Ni6SiGe (P4/mmm) by PET-OMat-S (machine-learned potential) -> V/N 11 Å³/atom
rhombohedral LaNiO$_{3}$, biaxially strained by -1.5% in the (0001) plane by HSE -> V/N 11 Å³/atom [experiment: unstrained LaNiO3 (R-3c): volume = 11.30 Å³/atom (diffraction)]
Os4Pd5 (I4/mmm) by r²SCAN -> V/N 15 Å³/atom
Ti$_{3}$MoAl$_{2}$ intermetallic (Cmmm), biaxially strained by -1.5% in the (100) plane by PET-MAD-S 1.6 (machine-learned potential) -> V/N 16 Å³/atom
Mn3GeTe4 (I-42m) by HSE (remark: not the ground state) -> V/N 34 Å³/atom
AuAlS2 (R3m) by LAK -> V/N 19 Å³/atom
CrV$_{2}$S$_{6}$ (chromium vanadium sulfide) (C2/m) by r2SCAN+D3(BJ) -> V/N 17 Å³/atom
Mg$_{2}$Zn$_{5}$O$_{7}$ (magnesium zinc oxide) (Imm2) by rigid-ion Morse (force field) -> V/N 12 Å³/atom
Sr$_{2}$Pb$_{4}$O$_{4}$BrCl$_{3}$ (P1), biaxially strained by -1% in the (001) plane by r2SCAN+rVV10 -> V/N 24 Å³/atom
FeCo$_{4}$Pd intermetallic (P6/mmm) by r²SCAN -> V/N 12 Å³/atom
ZrMoSi$_{2}$C$_{4}$ (P3m1), ordering with P3m1 symmetry, 30% of pairs unlike by GGA-PBEsol -> V/N 12 Å³/atom
MoPt3 (P63/mmc) by GGA-PBEsol -> V/N 15 Å³/atom
Al$_{3}$GaSe$_{6}$ (aluminum gallium selenide) (Cm), biaxially strained by -1.5% in the (001) plane by r²SCAN -> V/N 27 Å³/atom
Hf3Ru4Zn (R-3m), +2% biaxial strain in the (0001) plane by HSE -> V/N 16 Å³/atom
MgZn$_{3}$S$_{2}$Se$_{2}$ (R3m) by r²SCAN -> V/N 22 Å³/atom
Au$_{7}$Co intermetallic (Fm-3m) by SevenNet-l3i5 (machine-learned potential) (remark: not the ground state) -> V/N 17 Å³/atom
Ti$_{2}$Si (titanium silicide) (I4/mcm) by r²SCAN -> V/N 15 Å³/atom
Cd$_{4}$Sn$_{2}$S$_{3}$Te$_{3}$ (P3m1) by GGA-PBEsol -> V/N 24 Å³/atom
coronene (C$_{24}$H$_{12}$), at p = 6 GPa by HSE06+D3 -> V/N 8 Å³/atom [experiment: C24H12 (P21/c) at ambient pressure: volume = 9.92 Å³/atom (diffraction)]
NbRu4Al3 (P4/mmm) by OFR2 -> V/N 14 Å³/atom
SbH$_{4}$Br (P4/nmm) by rev-vdW-DF2 -> V/N 15 Å³/atom
Ag$_{5}$PdAl intermetallic (P1), at p = 8 GPa by GGA-PBEsol -> V/N 15 Å³/atom
Sr4Cr3O10 (I4/mmm), -1.6% biaxial strain in the (001) plane by r²SCAN (remark: not the ground state) -> V/N 12 Å³/atom
Cs$_{2}$KHTe$_{2}$O$_{8}$ (C2/m) by HSE -> V/N 21 Å³/atom